DFT (LDA) run on ordered PbS₀.₅Se₀.₅ in R3̄m, #166 finished: atomic volume = 26.3 Å^3/atom
PET-OMAD-S (machine-learned potential) run on Pb2SnTiO6 in Amm2, -1% biaxial strain in the (001) plane finished: atomic volume = 13.1 Å^3/atom
vdW-DF-cx run on ZnSiPAs in R3m, #160, biaxial ε_∥ = -1%, (0001) plane finished: atomic volume = 20.5 Å^3/atom
DFT-PBE run on ordered CdSnSe₁.₅S₀.₅ in I4/mmm, #139, pressure: 1 GPa finished: atomic volume = 24.9 Å^3/atom
DFT-PBEsol run on OsTeSe in Pmn2₁, #31 finished: atomic volume = 20.5 Å^3/atom
PET-OMat-S (machine-learned potential) run on Fe₂RhNi in P4/mmm, #123 finished: atomic volume = 12.5 Å^3/atom
GFN1-xTB (tight binding) run on Mo3ReS8 in P-6m2, +2% uniaxial strain along [11-20] finished: atomic volume = 17.9 Å^3/atom
PET-OMAD-S+D3(BJ) (machine-learned potential) run on rhombohedral perovskite BiAlO₃ finished: atomic volume = 10.7 Å^3/atom
Stillinger-Weber (force field) run on Cd₃SSe₂ in I4̄m2, #119 finished: atomic volume = 26.7 Å^3/atom
DFT-PBE run on rock-salt lithium chloride in Fm3̄m, #225 finished: atomic volume = 17.2 Å^3/atom; vs experimental value: volume 17.00 Å³/atom (diffraction)
optB88-vdW run on Li5TaO5 in C2/m, -0.8% uniaxial strain along [100] finished: atomic volume = 9.9 Å^3/atom
PET-OMat-S (machine-learned potential) run on InBSb₂ in P3m1, #156 finished: atomic volume = 25.9 Å^3/atom
DFT-PBE run on AlBN₂ in P3m1, #156 finished: atomic volume = 8.4 Å^3/atom
SevenNet-l3i5 (machine-learned potential) run on AgBiOTe in P4/nmm, #129 finished: atomic volume = 21.8 Å^3/atom
rev-vdW-DF2 run on Ge2As2Te5 in P-3m1, -0.75% uniaxial strain along [11-20] finished: atomic volume = 27.6 Å^3/atom
DFT-PBEsol run on SnHfO4 in Cmmm finished: atomic volume = 12.4 Å^3/atom
PET-OMat-S (machine-learned potential) run on half-Heusler ErNiSb in F-43m finished: atomic volume = 20.9 Å^3/atom; vs experimental value: volume 20.55 Å³/atom (diffraction)
PET-MAD-S 1.6+D3(BJ) (machine-learned potential) run on In₂AlP₂Sb in Imm2, #44, +2% axial strain in the [001] direction finished: atomic volume = 26.5 Å^3/atom
WC run on fluorite-type germanium dioxide finished: atomic volume = 9.3 Å^3/atom; vs experimental value: GeO2 (P42/mnm): volume 9.26 Å³/atom (diffraction)
DFT-PBE run on Ta3SbS10 in Pm finished: atomic volume = 27.7 Å^3/atom
DFT-PBE run on ordered Sr₃Si₀.₅Ge₀.₅O in Imm2, #44 finished: atomic volume = 26.2 Å^3/atom
PET-MAD-S 1.6+D3(BJ) (machine-learned potential) run on cadmium telluride in P6₂22, #180 finished: atomic volume = 30.7 Å^3/atom; vs experimental value: CdTe (F-43m): volume 34.01 Å³/atom (diffraction)
PBE+D3(BJ) run on In2SbBi in P4mm, at 6 GPa finished: atomic volume = 25.5 Å^3/atom
AM05 run on ordered Ba₀.₅Sr₀.₅RuO₃ in Imm2, #44 finished: atomic volume = 12.4 Å^3/atom